Crystal, Space group, Case, Method, Remark, Calculated bandgap [eV], observed
GeScSbS4, R3m, -, HSEsol, -, 0.68, -
2H-WSe2, -, "+2% (0001) biaxial strain, out-of-plane dimension fixed", PBE0, -, 2.04, unstrained WSe2 (P63/mmc): band gap = 1.2 eV (indirect)
MoSSe, P63mc, "+2.4% biaxial strain in the (0001) plane, other dimensions held", r2SCAN, -, 0.73, "MoSSe (Janus 1H monolayer, P3m1): optical gap = 1.75 eV (monolayer, 77 K, photoluminescence)"
cotunnite-type SrCl2, Pnma, -, HSE06@PBE, -, 6.79, SrCl2 (Fm-3m): band gap = 7.5 eV
BaZrO3, P4mm, at p = 8 GPa, AM05, -, 3.14, "BaZrO3 (Pm-3m) at ambient pressure: band gap = 5.1 eV (powder, UV-vis diffuse reflectance)"
double perovskite Cs2NaBiI6, -, under biaxial strain of -0.75% in the (111) plane, HSE06@PBE, -, 2.97, -
cubic perovskite BaTiO3, -, under biaxial strain of +2% in the (111) plane, r2SCANh, -, 2.69, "unstrained BaTiO3 (Pm-3m): band gap = 3.41 eV (thermal gap from high-temperature equilibrium conductivity (above 600 C), conductivity minimum vs PO2)"
Na2CaH2Cl2, P4/mmm, -, HSE06, -, 3.83, -
Ga4Al4N7P, Cm, under biaxial strain of +2.4% in the (010) plane, PBEsol, -, 0.00, -
HfCl4, P2/c, +1% axial strain in the [001] direction, HSE06@PBE, -, 5.36, -
HfPtS4, P2/m, -, HSE06@PBE, -, 1.30, -
SnGeSi4N8, Pm, +1% biaxial strain in the (001) plane, HSE06@PBE, -, 3.94, -
cubic KBH4, F-43m, "uniaxial strain ∥ [110]: +2%, transverse dimensions constant", GW (G0W0 from PBE), -, 9.48, -
V3Ga2N, P4_132, -, TPSS, -, 0.00, -
TiC2, P6/mmm, -, SCAN, -, 0.00, -
B1 MgO, -, under biaxial strain of -0.8% in the (111) plane, GW (G0W0 from PBE), -, 7.03, unstrained MgO (Fm-3m): band gap = 7.8 eV (direct)
Ge2PbC3, P3m1, "uniaxial strain ∥ [0001]: -2.25%, transverse dimensions constant", r2SCAN, -, 0.00, -
ZrPtS4, P2/m, -, GW (G0W0 from PBE), -, 1.37, -
YLuAl2O6, I-42m, at p = 5 GPa, PBE0@PBE, -, 6.38, -
ScGa3O6, P-3m1, -, r2SCAN+rVV10, -, 2.99, -
Li2IrO3, C2/m, -, PBEsol, doubtful: the gap is so narrow that the bands may be crossed or inverted, 0.13, -
ZrTa2B3, P-3m1, on the lattice of ZrTa2C3, PBE, -, 0.00, -
LaBi2FeO6, R3, -, PBE, -, 1.30, -
In6GaAlN8, P3m1, -, HSE06@PBE, -, 1.42, -